Within r²SCAN, BaRhPd₄As₃ (Cmcm) (element: As) is found to have a Vzz(As) of 8.82 10²¹ V/m², an As quadrupolar asymmetry parameter ηQ of 0.03, a CQ(⁷⁵As) of 66.3 MHz and a ν_NQR(⁷⁵As) of 33.2 MHz.

GdPtGe₂ (Immm) was studied in r²SCAN, where its largest site-resolved magnetic moment equals 7.11 μ_B, its magnetization equals 0.00 T, its magnitude of the spin polarisation P at the Fermi energy equals 0.0 % and its energy of the lowest non-ferromagnetic order relative to the ferromagnetic state equals -8 meV per magnetic atom.

ThMn₂P₂ (I4/mmm) (no spin) was studied in r²SCAN, where its average volume per atom equals 15.2 Å³ per atom.

KAuSe (Cmcm) was studied in r2SCAN+rVV10, where its average volume per atom equals 28.6 Å³ per atom. Measurements on it find a volume of 29.27 Å³/atom (diffraction).

Within r²SCAN, BeIn₂S₄ (I-42m) is found to have a ΔHf of -0.88 eV atom⁻¹.

ReGaGe (P4/nmm) was studied in r²SCAN, where its average volume per atom equals 14.4 Å³ per atom.

Within r²SCAN, MgRh₇H₂ (Fm-3m) is found to have a volumetric mass density of 10.67 g cm⁻³, a cohesive energy (E_coh) of 4.58 eV atom⁻¹ and a density of states at the Fermi energy of 0.725 per eV per atom.

Within r2SCAN+U, Ba2MnTeO6 (Fm-3m) is found to have a theoretical energy gap of 1.55 eV.

Within r²SCAN, Cs₂(OH)₂·H₂O (C2) is found to have an average volume per atom of 16.0 Å³ per atom.

Within r2SCAN+U, Cr₃V₃O₁₀ (P-1) is found to have a largest site-resolved magnetic moment of 2.46 μ_B, a magnetization of 0.94 T and an energy of the lowest non-ferromagnetic order relative to the ferromagnetic state of 2 meV per magnetic atom.

Within GGA-PBE, Cr₂B (P6₂22) is found to have an average volume per atom of 9.4 Å³ per atom. Experimentally, Cr2B (I4/mcm) has a volume of 9.67 Å³/atom (diffraction).

NdCrS₃ (Pnma) was studied in r²SCAN, where its ΔHf equals -1.74 eV atom⁻¹.

Within r2SCAN fit to orders, Monte Carlo, La₂Cr₂O₃Se₂ (I4/mmm) (transition: Néel) is found to have a T_N (fit to magnetic configurations) of 306 K.

Within r²SCAN, TaZnAl (P4₁22) is found to have a volumetric mass density of 10.13 g cm⁻³, an energy relative to competing phases of 10 meV/atom, a cohesive energy (E_coh) of 4.67 eV atom⁻¹ and a density of states at the Fermi energy of 0.09 per eV per atom.

Within r²SCAN, VCrH₂ (R-3m) (no spin) is found to have a theoretical energy gap of 0.00 eV.

Within r2SCAN+rVV10, K2Te (Fm-3m) is found to have a net spin moment of 0.00 μB per atom.

Within r²SCAN, Zn₃VSiN₅ (P1) is found to have a net spin moment of 0.00 μB per atom.

Ca₉Si₃Sb₂ (Pnma) was studied in r²SCAN, where its ΔHf equals -0.73 eV atom⁻¹.

Within GGA-PBE, CsMgAs (P4/nmm) is found to have a volumetric mass density of 3.98 g cm⁻³, an energy relative to competing phases of -131 meV/atom and a cohesive energy (E_coh) of 2.39 eV atom⁻¹.

Within r²SCAN, Si₂CN (Pnnm) is found to have a volumetric mass density of 3.08 g cm⁻³, an energy relative to competing phases of 167 meV/atom and a cohesive energy (E_coh) of 5.98 eV atom⁻¹.

Within GGA-PBE, BaCu₂TiS₄ (Ama2) is found to have a net spin moment of 0.00 μB per atom.

Be4SiN4 (P-4m2) was studied in r²SCAN, where its average volume per atom equals 7.5 Å³ per atom.

Within r²SCAN, Ag₂BaTe₂ (Pnma) is found to have a ΔHf of -0.93 eV atom⁻¹.

LiBeN (P-6m2) was studied in r2SCAN+rVV10, where its G equals 38 GPa and its E-modulus equals 97 GPa.

Within r2SCAN+rVV10, AgAuS (C2/c) is found to have an average volume per atom of 20.4 Å³ per atom.

K₃MgH₅ (I4/mcm) was studied in DD-RSH-CAM, where its theoretical excess of the smallest direct bandgap over the fundamental bandgap at the DD-RSH-CAM level equals 0.05 eV.

MgGe(BO₃)₂ (R-3) was studied in AFQMC on cohesion (against r2SCAN), where its ΔE_coh (AFQMC − DFT) equals -0.02 eV atom⁻¹.

Within GGA-PBE, V₂FeB₆ (P6/mmm) (no spin) is found to have a ΔHf of -0.53 eV atom⁻¹.

Cs₂Cd₆Te₇ (P-3) was studied in r2SCAN+rVV10, where its net spin moment equals 0.00 μB per atom.

Within r2SCAN+U, Ba₂UHfO₆ (C2/m) is found to have a volumetric mass density of 8.19 g cm⁻³ and an energy relative to competing phases of 14 meV/atom.

La₂SbS₅Br (Pnma) was studied in r²SCAN, where its average volume per atom equals 24.7 Å³ per atom.

Within r2SCAN+rVV10, CuTiS₂ (R3m) is found to have a net spin moment of 0.00 μB per atom.